Simulation summary

compound, space group, system, method, remark, average electron effective mass [m_0], experiment
Li4AgCl5, R-3m, "+2% uniaxial strain along [11-20], other dimensions held", PBE, -, 0.70, -
cubic strontium titanium trioxide, -, -, PBEsol+U, -, 0.60, "electron mass = 1.8 mₑ (roughly, a density-of-states mass, at light doping, below 9 K, from the electronic specific heat, on Nb-doped single crystals)"
orthorhombic Co₃MgO₄, Amm2, -, r2SCAN, not the ground state, 0.28, -
monoclinic ordered Cs₀.₅Rb₀.₅GeI₃, Pm, -, PBEsol, -, 0.52, -
rhombohedral ordered Sc₀.₇₅Ga₀.₂₅N, R3̄m, -, PBEsol, doubtful: the gap is so narrow that the bands may be inverted, 0.34, -
galena (lead monosulfide), -, at 2 GPa, r2SCAN, -, 0.17, "PbS (halite, Fm-3m) at ambient pressure: electron mass = 0.16 m_e"
trigonal AgF₃K₂, P3̄m1, -, PBE, -, 0.69, -
monoclinic BiS₃Sb, C2, "+3% biaxial strain in the (001) plane, other dimensions held", r2SCAN+D4, "doubtful: the k-points may have missed a band edge, or a crossing of bands", 0.59, -
hexagonal N₈Sc₃V₃, P6̄, -, PBE, -, 2.02, -
CuAu-I Al₀.₅In₀.₅As, -, "+1.6% uniaxial strain along [110], other dimensions held", GLLB-SC, -, 0.08, -
MgZnO2, P-3m1, -1.2% uniaxial strain along [11-20], PBEsol, -, 0.30, -
monoclinic ordered AuAlSe₁.₅Te₀.₅, C2, -, mBJ, -, 0.20, -
orthorhombic K₂NbO₆Sb, Pmm2, -, PBEsol, -, 0.25, -
orthorhombic MnS (manganous sulfide), Cmc2₁, "+1.5% uniaxial strain along [100], other dimensions held", LDA, doubtful, 2.47, -
tetragonal HfO₄Sn, P4̄m2, on the lattice of HfTiO4, PBEsol, -, 0.32, -
bronze-phase titanium(IV) oxide, -, -, PBEsol, -, 1.99, "TiO2 (anatase, I41/amd): electron mass = 1 m_e (smallest effective mass, slightly oxygen-deficient)"
scheelite SrWO4, I41/a, at 2.5 GPa, PBEsol, doubtful, 3.03, -
trigonal S₃SeSnZr, P3m1, -1.5% uniaxial strain along [1-100], vdW-DF, doubtful, 0.45, -
Nowotny–Juza lithium zinc phosphide, -, +1.5% uniaxial strain along [110], PBE, -, 0.33, -
tetragonal GeO₂Zn, P4mm, on the lattice of SnGeO2, r2SCAN+rVV10, -, 0.47, -
cotunnite (plumbous chloride), -, +3% biaxial strain in the (001) plane, PBEsol, doubtful, 1.23, -
rhombohedral C₂SiTi, R3m, -, PBE, doubtful, 0.81, -
rhombohedral InSbSe₂Te, R3m, -, LDA, doubtful: the gap is so narrow that the bands may be inverted, 0.19, -
ZnS, P63mc, +1.6% biaxial strain in the (0001) plane, PBEsol, -, 0.16, unstrained ZnS (phase not stated): electron mass = 0.28 m_e (at Γ)
orthorhombic TlCl (thallium monochloride), Cmcm, +0.5% biaxial strain in the (100) plane, GLLB-SC, doubtful, 0.34, "unstrained TlCl (Pm-3m): electron mass = 0.56 m_e (polaron mass, low temperature, cyclotron resonance)"
rhombohedral AlCuO₆Ti₂, R3, -, PBEsol, doubtful, 2.96, -
BaSr2Ti3O9, P-3m1, -0.5% biaxial strain in the (0001) plane, PBEsol, -, 0.55, -
trigonal H₃ISr₂, P3̄m1, "+2% uniaxial strain along [1-100], other dimensions held", LDA, doubtful, 0.71, -
Ag2InGaO4, C2/m, -, vdW-DF, -, 0.29, -
tetragonal ordered Mg₀.₂Cd₀.₈S₀.₈Se₀.₂, I4̄m2, -, PBE, -, 0.15, -
monoclinic ordered W₀.₅Mo₀.₅O₂, Cm, at 1.5 GPa, r2SCAN, doubtful, 0.64, -
tetragonal ordered LiCl₀.₇₅Br₀.₂₅, P4/mmm, -, PW91, -, 0.43, -